formula; symmetry; system; measured; method; remark; result
SrAu3; R-3m; -; -; DFT (r2SCAN); -; volume 24.1 Å³/atom
rhombohedral aluminum carbide; -; -; band gap 2.3 eV (single crystal, optical absorption); DFT (PBEsol); -; theoretical band gap 1.24 eV
monoclinic Bi2BaO6; C2/c, No. 15; -; -; DFT (r2SCAN); -; volume 17.4 Å³/atom
rorisite (CaFCl); P4/nmm; +1.2% biaxial strain in the (001) plane; -; PET-OMAD-S (machine-learned potential); -; lowest optical phonon at the zone centre (negative if imaginary) 130.6 cm⁻¹
tetragonal Cu2O (cuprous oxide); P4_2/mnm, No. 136; -; -; MN15-L; -; density of states within about 0.2 eV of the Fermi level 0.133 states/eV per atom
orthorhombic ordered NbSn1.5Ge0.5; Fdd2, No. 43; -1.2% strain applied along the [001] axis; -; DFT (r2SCAN); -; "density of states within about 0.4 eV of the Fermi level 0.484 states/eV per atom; energy relative to the unstrained cell 1.244 meV/atom; uniaxial stress, positive in tension -1.735 GPa"
orthorhombic Ta2TiC; Cmmm, No. 65; -; -; DFT (PBEsol); without LO-TO splitting; highest zone-center phonon frequency 802 cm-1
trigonal Ga2InTeSe2; P3m1, No. 156; pressure: 1 GPa; -; M06-HF; -; theoretical band gap 5.40 eV
hexagonal Al2Ni4NbSc; P-6m2, No. 187; -; -; DFT (r2SCAN); -; bulk modulus 155 GPa
rhombohedral Bi2Se3 (bismuth selenide); R-3, No. 148; -; Bi2Se3 (R-3m): volume 28.38 Å³/atom (diffraction); DFT (r2SCAN); -; volume 32.3 Å³/atom
rhombohedral SnSi8C; R3m, No. 160; -; -; DFT (r2SCAN); -; density of states within about 0.2 eV of the Fermi level 0.103 states/eV per atom
VFe5S8; Pm; -2.4% biaxial strain in the (001) plane; -; DFT (r2SCAN); -; "lattice constant a 8.505 Å; lattice constant b 3.141 Å; lattice constant c 8.856 Å; density 4.608 g/cm³; mean distance to the nearest neighbour 2.190 Å; shortest distance from S to its first shell of neighbours 2.122 Å"
orthorhombic Al3InP3Sb; Pmm2, No. 25; -; -; DFT (r2SCAN); -; "lattice constant a 4.064 Å; lattice constant b 4.065 Å; lattice constant c 11.52 Å; density 3.583 g/cm³; mean distance to the nearest neighbour 2.448 Å; shortest distance from Al to its first shell of neighbours 2.398 Å"
TaMo6Cr; C2/m; C2/m order; -; HSE12s; -; theoretical band gap 0.00 eV
BaRa2Sc3Si3H3; R3; -; -; DFT (PBEsol); doubtful: it relaxed to a cell whose proportions differ from the given one's by over 8%; theoretical smallest direct gap 0.437 eV
InGa6P3As4; R3m; -; -; hybrid DFT (HSE06); -; theoretical band gap 1.53 eV
orthorhombic TiZnCu2S4; Pmn2_1, No. 31; -; -; hybrid DFT (HSE06); -; volume 19.2 Å³/atom
CaCrCoC2; I-4m2; spins parallel; -; DFT (PBEsol); -; "lattice constant a 3.487 Å; lattice constant c 9.830 Å; density 4.862 g/cm³; mean distance to the nearest neighbour 2.130 Å"
B3 zinc oxide; -; shear strain of +2.25% between the [110] and [001] directions; -; DFT (PBEsol); -; "mean distance to the nearest neighbour 1.970 Å; shortest distance from O to its first shell of neighbours 1.970 Å; longest distance from O to its first shell of neighbours 1.972 Å"
Sr2ScIn3O8; R-3m; -; -; hybrid DFT (HSE06); -; mean electron effective mass 0.34 m_e
hexagonal CSe2 (carbon diselenide); P6_3/mmc, No. 194; -; -; rev-vdW-DF2; -; "density of states within about 0.2 eV of the Fermi level 0.622 states/eV per atom; energy relative to the Cmce structure 791.1 meV/atom"
cubic NbSrS3; Pm-3m, No. 221; -; -; r²SCAN+SOC; -; density of states within about 0.2 eV of the Fermi level 0.275 states/eV per atom
B19 AuTi martensite; -; pressure: 10 GPa; -; DFT (r2SCAN); doubtful; net magnetic moment 0.53 μB/atom
cubic Ni4PdMn; F-43m, No. 216; parallel magnetic moments; -; HISS; doubtful: the cells may be in different spin or electronic states, so their differences needn't come from the stated change; "density of states within about 0.4 eV of the Fermi level 0.381 states/eV per atom; largest spin moment on one atom 4.362 μB"